PBE+D3(BJ) gives ScB5P6 [Amm2, orthorhombic] a V/N of 16 Å³ per atom. GGA-PBE gives ordered Si0.75Ge0.25 [P-4m2, tetragonal] a V/N of 21 Å³ per atom. MACE-MPA-0 (machine-learned potential) predicts that niobium diselenide (NbSe2) [I41/amd, tetragonal] has a V/N of 22 Å³ per atom. Experiment gives NbSe2 (P-6m2) a volume of 21.56 Å³/atom (diffraction). PBE+D3(BJ) gives HfSn3S2Se6 [P3m1, trigonal] a V/N of 25 Å³ per atom. GGA-PBE predicts that ordered Hf0.25Zr0.75O2 [Pmm2, orthorhombic] has a V/N of 12 Å³ per atom. PBE+D3(BJ) predicts that ordered HfS1.25Se0.75 [P3m1, trigonal] has a V/N of 23 Å³ per atom. GGA-PBEsol predicts that SrPbZr2O6 [Pmm2, orthorhombic] has a V/N of 14 Å³ per atom. SevenNet-l3i5 (machine-learned potential) predicts that MoGeSi [P4/mmm, tetragonal] has a V/N of 15 Å³ per atom. GGA-PBEsol gives fluorite-type magnesium fluoride [Fm-3m, cubic] a V/N of 10 Å³ per atom. In experiments on MgF2 (P42/mnm), the volume is 10.87 Å³/atom (diffraction). GGA-PBE gives Ge2Si [Imm2, orthorhombic] a V/N of 23 Å³ per atom. GGA-PBE gives bcc vanadium a V/N of 13 Å³ per atom. Experiment gives it a volume of 13.85 Å³/atom (diffraction). GGA-PBEsol predicts that CoPt3Ni4Si8 [Cm] (-0.5% uniaxial strain along [001]) has a V/N of 13 Å³ per atom. LDA gives PdNi [R-3m] (+2% biaxial strain in the (0001) plane) a V/N of 13 Å³ per atom. PBE+D3(BJ) gives SiPBr [Ima2, orthorhombic] (+2% uniaxial strain along [001]) a V/N of 26 Å³ per atom. SevenNet-0 (machine-learned potential) predicts that Li2TaNbO6 [R3, rhombohedral] (-1% biaxial strain in the (0001) plane) has a V/N of 11 Å³ per atom. SevenNet-0 (machine-learned potential) gives KLiNb2Se4 [P-3m1, trigonal] a V/N of 21 Å³ per atom.